Calculated properties

| crystal | symmetry | lab value | method | volume [Å³ per atom] |
|---|---|---|---|---|
| LiNbSiO₅ | Pnma | - | r2SCAN | 12 |
| Pd₂S₃ | Pmmn | - | r2SCAN+rVV10 | 21 |
| AlMoO₃ | R3m | - | r2SCAN+U | 11 |
| Heusler LuNi₂Sn | - | volume = 15.97 Å³/atom (diffraction) | r2SCAN | 16 |
| Mo₃Sb₄AsTe₂ | I4/mmm | - | r2SCAN+rVV10 | 21 |
| Mg₅GeS₆ | P-3m1 | - | HSE06+D3 | 17 |
| Mg2Ti3AlB12 | P6/mmm | - | r2SCAN | 9 |
| Mg6Cd2SeS7 | P-4m2 | - | r2SCAN | 24 |